Calculated properties

Within MACE-MPA-0 (machine-learned potential), Sn2P in I41/amd is found to have an average volume per atom of 24 Å^3/atom. InAlP2 in P-4m2 (-1% biaxial strain in the (001) plane) was studied in PBEsol, where its average volume per atom equals 23 Å^3/atom. TaAl2 in Fm-3m was studied in PET-MAD-S 1.6 (machine-learned potential), where its average volume per atom equals 20 Å^3/atom. L12 LaPb3 in Pm-3m (+2% biaxial strain in the (001) plane) was studied in LDA, where its average volume per atom equals 29 Å^3/atom. In the lab, unstrained LaPb3 (Pm-3m) shows a volume of 30.16 Å³/atom (diffraction). Within LDA, Ge2Si in Imm2 is found to have an average volume per atom of 21 Å^3/atom. Within PBEsol, ZrSi7C8 in P3m1 is found to have an average volume per atom of 11 Å^3/atom. Within MS2, rock-salt calcium sulfide is found to have an average volume per atom of 23 Å^3/atom. Experiment gives it a volume of 23.03 Å³/atom (diffraction). Within GFN1-xTB (tight binding), wurtzite AlP in P63mc is found to have an average volume per atom of 22 Å^3/atom. Within PBEsol, ordered ZnSe0.8Te0.2 in I-4m2 is found to have an average volume per atom of 23 Å^3/atom. Within PET-OMAD-S (machine-learned potential), SiO2 in Cc (-1.5% uniaxial strain along [100]) is found to have an average volume per atom of 15 Å^3/atom. Experimentally, unstrained SiO2 (Cc) has a volume of 14.74 Å³/atom (diffraction). Within PET-MAD-S 1.6 (machine-learned potential), ordered CoP0.5As0.5 in Pmc2_1 is found to have an average volume per atom of 12 Å^3/atom. Within PET-OMat-S (machine-learned potential), ordered In0.125Ga0.875P in P3m1 ((0001)-plane biaxial strain: +1%) is found to have an average volume per atom of 22 Å^3/atom. CdSnO2 in I4mm was studied in r2SCAN, where its average volume per atom equals 18 Å^3/atom. Within PBEsol, MnNi2Zn in Pmmm is found to have an average volume per atom of 12 Å^3/atom. Within PET-MAD-S 1.6 (machine-learned potential), ordered Hf0.25Zr0.75O2 in I-42m ((001)-plane biaxial strain: +1.5%) is found to have an average volume per atom of 12 Å^3/atom. Within PET-MAD-S 1.6+D3(BJ) (machine-learned potential), In4Al2N4AsP in Cm ([010] axis strained uniaxially by +2%) is found to have an average volume per atom of 17 Å^3/atom.